Calculated properties

GeO4Ti [Cmmm]; GW (G₀W₀@PBE); calculated smallest direct gap 2.883 eV
15R-CSi; LDA; calculated smallest direct gap 3.197 eV; vs experimental value: CSi (cubic, F-43m): smallest direct gap = 6.0 eV (300 K)
CaO4S [F-43m], ε_[111] = -1%, uniaxial; HSE06; calculated smallest direct gap 6.567 eV
AlBN2 [Amm2]; LDA; calculated smallest direct gap 2.824 eV
AgGaTe2 [I-42d]; PBE; calculated smallest direct gap 0.198 eV; vs experimental value: band gap = 1.32 eV (chalcopyrite, 300 K)
CaI3K [P4/mbm]; GLLB-SC; calculated smallest direct gap 6.802 eV
TeZn [F-43m], +2.4% equibiaxial strain in (001); PBE0@PBE; calculated smallest direct gap 2.661 eV; vs experimental value: unstrained TeZn (F-43m): band gap = 2.26 eV
SeSn, isolated sheet, +2% equibiaxial in-plane strain; PBEsol; calculated smallest direct gap 0.914 eV